In experiments on RbAuCl4 (C2/c), the volume is 29.33 Å³/atom (diffraction). At the vdW-DF2 level, rubidium tetrachloroaurate (RbAuCl4) (space group C2/c, monoclinic) shows a mean atomic volume of 31 A^3/atom.
According to BLYP, 1T-vanadium diselenide (remark: it relaxed far from the starting structure) has a ΔHf of -0.7 eV per atom.